Measurements on SO2 (Aea2) at ambient pressure find a highest zone-centre phonon of 1322 cm⁻¹ (infrared absorption). According to DFT-LDA, SO2 (P212121, orthorhombic) (under an applied pressure of 8 GPa) (remark: without LO-TO splitting) has a highest zone-center phonon frequency of 1200 cm⁻¹.
At the PET-OMAD-S (machine-learned potential) level, NbTaRb2O6 (R3m, rhombohedral) (remark: without LO-TO splitting) shows a highest zone-center phonon frequency of 851 cm⁻¹.
According to PET-MAD-S 1.6 (machine-learned potential), RhRuBa2Si2 (P-4m2, tetragonal) (remark: without LO-TO splitting) has a highest zone-center phonon frequency of 344 cm⁻¹.
According to HISS, Cs2TeI4 (I4/mmm, tetragonal) (remark: without LO-TO splitting) has a highest zone-center phonon frequency of 123 cm⁻¹.
According to DFT-LDA, Sn2Ni (Fm-3m, cubic) (remark: without LO-TO splitting) has a highest zone-center phonon frequency of 170 cm⁻¹.
At the PET-OMAD-S (machine-learned potential) level, Rh3Zr (Pm-3m, cubic) (keeping the TiRh3 lattice) (remark: without LO-TO splitting) shows a highest zone-center phonon frequency of 268 cm⁻¹.
According to PET-MAD-S 1.6 (machine-learned potential), monoclinic SnCu2S3 (under an applied pressure of 9 GPa) (remark: without LO-TO splitting) has a highest zone-center phonon frequency of 401 cm⁻¹.
According to HSE06 hybrid DFT, InAlPSb (Pmm2) (on the lattice of InAlAsSb) (remark: without LO-TO splitting) has a highest zone-center phonon frequency of 369 cm⁻¹.
At the r2SCAN+D3(BJ) level, Sc2CF2 (R-3m, rhombohedral) (+2.25% equibiaxial strain in (0001), other strain components zero) (remark: without LO-TO splitting) shows a highest zone-center phonon frequency of 656 cm⁻¹.
According to DFT (PBEsol), PdV3Ti2 (R-3m, rhombohedral) (remark: without LO-TO splitting) has a highest zone-center phonon frequency of 377 cm⁻¹.
Measurements on unstrained TaS2 (2H, P63/mmc) find a highest zone-centre phonon of 400 cm⁻¹ (Raman spectroscopy). According to optB88-vdW, 1T-TaS2 (P-3m1) (+2.4% uniaxial strain along [11-20]) (remark: without LO-TO splitting) has a highest zone-center phonon frequency of 363 cm⁻¹.
According to DFT (PBEsol), InBa2O4 (I4/mmm, tetragonal) (remark: without LO-TO splitting) has a highest zone-center phonon frequency of 598 cm⁻¹.
At the DFT (PBEsol) level, TlSbF4 (C2, monoclinic) (ε_biax = +2% in the (001) plane) (remark: without LO-TO splitting) shows a highest zone-center phonon frequency of 483 cm⁻¹.
At the DFT (PBEsol) level, NaHSe (C2, monoclinic) (remark: without LO-TO splitting) shows a highest zone-center phonon frequency of 2281 cm⁻¹.
According to DFT-LDA, SnPdLuLi (F-43m, cubic) (keeping the LiLuNiSn lattice) (remark: without LO-TO splitting) has a highest zone-center phonon frequency of 394 cm⁻¹.
At the r2SCAN meta-GGA level, In5Cu2Sr (C2/m, monoclinic) (remark: without LO-TO splitting) shows a highest zone-center phonon frequency of 192 cm⁻¹.
At the revPBE0+SOC level, BiSc2NaO6 (R3, rhombohedral) (under an applied pressure of 16 GPa) (remark: without LO-TO splitting) shows a highest zone-center phonon frequency of 724 cm⁻¹.
According to N12, half-Heusler RuZrTe (uniaxially strained by +1.6% along [111]) (remark: without LO-TO splitting) has a highest zone-center phonon frequency of 223 cm⁻¹.
At the HSE06 hybrid DFT level, LiSrZnF6 (P312) (+1.5% biaxial strain in the (0001) plane, other dimensions held) (remark: without LO-TO splitting) shows a highest zone-center phonon frequency of 437 cm⁻¹.
According to HISS, Zn4YMg (P6/mmm, hexagonal) (remark: without LO-TO splitting) has a highest zone-center phonon frequency of 226 cm⁻¹.
At the PET-OMAD-S (machine-learned potential) level, AlLaAg2 (R-3m) (remark: without LO-TO splitting) shows a highest zone-center phonon frequency of 236 cm⁻¹.
At the DFT (PBEsol) level, AlNiFeTa (F-43m, cubic) (remark: without LO-TO splitting) shows a highest zone-center phonon frequency of 316 cm⁻¹.
At the DFT (PBEsol) level, SnAlCuSe4 (I-4, tetragonal) (ε_biax = -1% in the (001) plane) (remark: without LO-TO splitting) shows a highest zone-center phonon frequency of 352 cm⁻¹.
At the MACE-MPA-0 (machine-learned potential) level, Al5PtCd (P4/mmm, tetragonal) (remark: without LO-TO splitting) shows a highest zone-center phonon frequency of 287 cm⁻¹.